(112) tetragonal Ba2Pd3PtTl2In2 surface [P-4m2] | r²SCAN | specific surface energy 0.70 J/m²
Al4W5ReN12 [Amm2] | r²SCAN | mean atomic volume 9.7 Å^3/atom
orthorhombic NaSiB6 [Cmce] | r2SCAN+rVV10 | magnetization M 0.00 μ_B/atom
monoclinic Mg3Co3(AsO4)4 [P2_1/c] | r2SCAN+U | magnetization M 0.00 μ_B/atom
tetragonal NaHf4Cu2Si4As2Se2Cl [I4/mmm] | r2SCAN+rVV10 | bulk modulus B 76 GPa
monoclinic KWO3F [P2_1/m] | r²SCAN | modulus of rigidity (G) 17 GPa | Young's modulus (Y) 46 GPa
orthorhombic Ac6O5I6 [Pmm2] | rev-vdW-DF2 | magnetization M 0.00 μ_B/atom
monoclinic MgZnBe2Se4 [Pc], carriers: holes | HSE | mh* in the lightest direction (HSE06) 0.60 m0 | HSE06-calculated hole mass mh along the highest-mass direction 1.22 m0 | assured m*_DOS,h (HSE06) 0.78 m0 | valence-band Nv*K* at the HSE06 level 0.9 | assured HSE06 complexity factor for holes 0.9 | smallest HSE06 direct gap between the top two valence bands near the band edge 0.03 eV
HgHfN2 [R-3m], N vacancy | a hydrogen-like model (on r2SCAN+rVV10's band mass) (remark: a hydrogen-like estimate) | DD-RSH-CAM donor ionization energy 0.01 eV | distance of the deepest anion-vacancy transition level from the closest band edge in DD-RSH-CAM 0.01 eV
rhombohedral BAs [R-3m] | r2SCAN+rVV10 | magnetization M 0.00 μ_B/atom
Co5Ge [Cmme] | r²SCAN | bulk modulus B 190 GPa
CaPbO3 [Pnma] | HSE | magnetization M 0.00 μ_B/atom
(10-12) hexagonal Cs2Au surface [P6_3/mmc] | r2SCAN+rVV10 | specific surface energy 0.08 J/m²
clinopyroxene ZnSiO3 [C2/c] | r²SCAN | E_f -2.46 eV per atom [lab value: formation enthalpy -1262 kJ/mol, or -2.616 eV/atom (monoclinic, 298 K)]
Cs3SnTe3 [C2/c], (100) surface | r²SCAN | specific surface energy 0.19 J/m²
orthorhombic Th3W4N12 [Amm2] | r²SCAN | E_f -1.03 eV per atom
ScMg4Rh4Ga [R-3m] | r²SCAN | magnetization M 0.00 μ_B/atom
Y2Mo4O15 [P21/c] | r²SCAN | bulk modulus B 47 GPa
Ca6Bi2S9 [C2/c], no spin | r2SCAN+rVV10 | computed energy band gap 1.24 eV
(10-10) hexagonal Y2AgAlO5 surface [P-6m2] | r²SCAN (remark: may be polar) | specific surface energy 1.05 J/m²
LiNbO3-type ZnSnO3 [R3c] | HSE | computed Eg^dir 3.20 eV | computed band gap in the presence of spin-orbit coupling 3.19 eV | mass density 6.87 g cm⁻³ | energy relative to competing phases 42 meV atom⁻¹ [lab value: band gap 3.4 eV]
tetragonal Li3Pd2 [I4/mmm] | r2SCAN+D4 | bulk modulus B 54 GPa
tetragonal Rh2ZrSn [I4/mmm] | r²SCAN | E_f -0.84 eV per atom
LiSrOF [Pnma] | r²SCAN | E_f -3.02 eV per atom
CsLiBa2TiNb2O10 [C2/m] | r²SCAN | E_f -3.03 eV per atom
CaHfN2 [P63mc] | r²SCAN | mass density 7.75 g cm⁻³ | atomization energy per atom 6.19 eV per atom
orthorhombic BaLu2S4 [Pnma] | r2SCAN+rVV10 | mean atomic volume 24.4 Å^3/atom [lab value: volume 24.44 Å³/atom (293 K, diffraction)]
(10-14) rhombohedral ScWN3 surface [R3c] | r²SCAN | specific surface energy 1.54 J/m²
triclinic Na2Sr3(O2)4 [P-1] | HSE | computed energy band gap 5.03 eV
(10-2) triclinic Bi2Sn5O13 surface [P-1] | r2SCAN+rVV10 | specific surface energy 1.22 J/m²
LiMnPd14S16 [Cm], (100) surface | r²SCAN | specific surface energy 0.85 J/m²
Zn2Be4SeS5 [Cm] | HSE | valence-band Nv*K* at the HSE06 level 1.7 | mh* in the lightest direction (HSE06) 0.26 m0 | HSE06-calculated hole mass mh along the highest-mass direction 3.32 m0 | smallest HSE06 direct gap between the top two valence bands near the band edge 0.11 eV | assured HSE06 complexity factor for holes 1.7 | assured m*_DOS,h (HSE06) 0.79 m0